DFT results

Crystal	Space group	Case	Theory	Remark	Result	experiment
rhombohedral Al₅N₂P₂Sb	R3m	+2.25% uniaxial strain along [11-20], other dimensions held	GGA-PBEsol	without LO-TO splitting	top zone-centre optical mode 692 cm-1	-
CrB-type TaB	-	-	r²SCAN	-	lattice parameter along the a axis 3.277 angstrom; b 8.687 angstrom; c 3.155 angstrom; mass density 14.18 g/cm^3; mean nearest-neighbor separation 2.141 angstrom; min. Ta–1NN distance 2.393 angstrom	a = 3.276, b = 8.669, c = 3.157 Å (diffraction, on the paper's own axes), density 14.2 g/cm³ (orthorhombic, 298 K)
tetragonal HfZrTaCu	I4/mmm	-	HSE	-	transverse wave speed cT in a polycrystalline solid 2.028 km/s; θD^el 254.4 K	-
trigonal YSc₂S₃	P3̄m1	-	GGA-PBEsol	-	average volume per atom 18.1 Å3/atom	-